* AuLa2P2O (C2/m, No. 12), (110) face, thickness t = 4.0 Å: r2SCAN meta-GGA mean distance to the nearest neighbour 2.297 Å, distance between the film's outermost nuclei 3.600 Å, shortest distance between two atoms 2.229 Å
* CaGe2P2 (R-3m, No. 166): r2SCAN meta-GGA (remark: doubtful: it includes the strain energy of another functional's geometry) formation energy -0.48 eV per atom
* MgHg2Zn2Te5 (Imm2), (100) surface, 4.4 Å film: DFT (PBEsol) ionization potential 5.08 eV
* arsenopyrite-type RhSb2: HSE06 hybrid DFT calculated band gap 0.15 eV
* TiSrF6, slab cut parallel to the (110) plane, about 9 Å thick, orientation given in the ordered crystal's axes, with chlorine in place of the outermost fluorine: HSE06 hybrid DFT calculated smallest direct gap 1.821 eV
* GaIn3P2Sb2 (R3m, No. 160), neutral antisite gallium on the indium sublattice (next to 4 P), supercell size: 32 atoms, reference: pure elements: r2SCAN meta-GGA formation energy 0.16 eV
* Ga7Te10 (R32, No. 155): DFT-LDA (remark: doubtful: it includes the strain energy of another functional's geometry) formation energy -0.26 eV per atom [measured: formation enthalpy -958 kJ/mol (relying on a tabulated enthalpy of Ga₂Te₃, at 298 K, by the electromotive force method)]
* AlTi6As2 (P-62m, No. 189): DFT (PBEsol) formation energy -0.67 eV per atom
* InAl3P4 (R3m), neutral Li interstitial, 32-atom cell: HSE06 hybrid DFT calculated widest gap near the Fermi level 1.788 eV, calculated gap between filled and empty levels 0.000 eV
* Mo2P3 (P-6m2, No. 187), neutral phosphorus vacancy (4-fold site), 35-atom simulation cell, P-rich chemical potentials: r2SCAN meta-GGA formation energy 3.25 eV
* Nb2Zr2CN (P4mm, No. 99), tungsten atom occupying a niobium lattice site (next to 4 C and 1 N), 1 out of 8: HISS density of states within about 0.4 eV of the Fermi level 0.368 states/eV per atom
* In2B5N7 (Cm, No. 8), gallium atom occupying a boron lattice site (site 4 of 5), 1 out of 15: r2SCAN meta-GGA calculated widest gap near the Fermi level 0.957 eV, calculated gap between filled and empty levels 0.957 eV
* ReMo4S9Te (Cm, No. 8): r²SCAN+D3(BJ) density of states within about 0.4 eV of the Fermi level 0.403 states/eV per atom, spin polarisation near the Fermi level 8.30 %, largest spin moment on one atom 0.420 μB
* NiPd2Co5 (R3m, No. 160): DFT (PBEsol) largest spin moment on one atom 1.796 μB
* CsAgTeS3 (P21/c), (001) surface, 8.2 Å film: HISS+SOC electron affinity 2.54 eV
* AlZn2AgO4 (I-42m, No. 121), nitrogen atom occupying an oxygen lattice site, 1 out of 20: HSE06 hybrid DFT calculated widest gap near the Fermi level 1.755 eV, calculated gap between filled and empty levels 1.755 eV, net spin moment of the cell 1 μB, largest spin moment on one atom 0.444 μB
* MnLiF4 (P21/c, No. 14): r2SCAN meta-GGA largest spin moment on one atom 3.427 μB
* La2PTe (Pmmn, No. 59): HSE06 hybrid DFT formation energy -1.87 eV per atom
* BaSbO2Cl (Cmcm, No. 63), (100) face, thickness t = 5.8 Å: EV93 ionization potential 5.66 eV
* α-ZnSO4, arsenic atom occupying an oxygen lattice site (site 2 of 3), As doping level: 6.25%: GW (G0W0 from r²SCAN) calculated gap between filled and empty levels 3.006 eV
* Ga2Cu3Sc (P63/mmc, No. 194), hafnium atom occupying a scandium lattice site, 1 out of 6: HSE06 hybrid DFT density of states within about 0.4 eV of the Fermi level 0.284 states/eV per atom
* CuMgCa (Pbcm, No. 57), neutral antisite magnesium on the calcium sublattice, supercell of 24 atoms: r2SCAN meta-GGA density of states within about 0.4 eV of the Fermi level 0.465 states/eV per atom
* Sn4Pt3MnBa2 (P-4m2, No. 115), neutral antisite manganese on the platinum sublattice (5-fold site), supercell of 30 atoms: DFT-LDA density of states within about 0.4 eV of the Fermi level 0.586 states/eV per atom, spin polarisation near the Fermi level -8.97 %, net spin moment of the cell 14.38 μB, largest spin moment on one atom 3.814 μB
* AlCoRuHf (F-43m, No. 216): MACE-MPA-0 (machine-learned potential) bulk modulus 190 GPa
* AuNiY (P21/c, No. 14): DFT (PBEsol) density of states within about 0.4 eV of the Fermi level 0.658 states/eV per atom, shear modulus (Hill average) 36.07 GPa, Young's modulus (Hill average) 98.25 GPa, Poisson's ratio (Hill average) 0.362, longitudinal speed of sound in a polycrystal 3.982 km/s, transverse speed of sound in a polycrystal 1.853 km/s
* In2ZnMg5 (C2/m, No. 12): DFT-LDA density of states within about 0.4 eV of the Fermi level 0.367 states/eV per atom
* MnCaGe2O7 (C2, No. 5), neutral oxygen vacancy (site 2 of 4), supercell of 33 atoms: TASK net spin moment of the cell 9 μB, largest spin moment on one atom 3.778 μB
* pyrochlore Sn2Nd2O7: PBEsol+SOC (remark: doubtful) largest spin moment on one atom 2.784 μB, largest orbital moment on one atom, in size 1.852 μB [measured: ordered moment 1.708 μB (pyrochlore, powder, for Nd, 0.06 K, quoted from earlier experiment)]
* Bi2CaO4 (Fdd2, No. 43), (010) face, thickness t = 11.9 Å: HISS+SOC (remark: doubtful: it includes the strain energy of another functional's geometry) surface energy 0.17 J/m²
* Al2Sn4O11 (P-1): SevenNet-l3i5+D3(BJ) (machine-learned potential) formation energy -1.95 eV per atom
* Mo3V2 (R-3m, No. 166): PET-OMAD-S (machine-learned potential) (remark: without LO-TO splitting) highest zone-center phonon frequency 267 cm⁻¹
* CuSc2Y (Cmcm, No. 63), neutral scandium vacancy, supercell of 32 atoms: DFT (PBEsol) density of states within about 0.4 eV of the Fermi level 1.234 states/eV per atom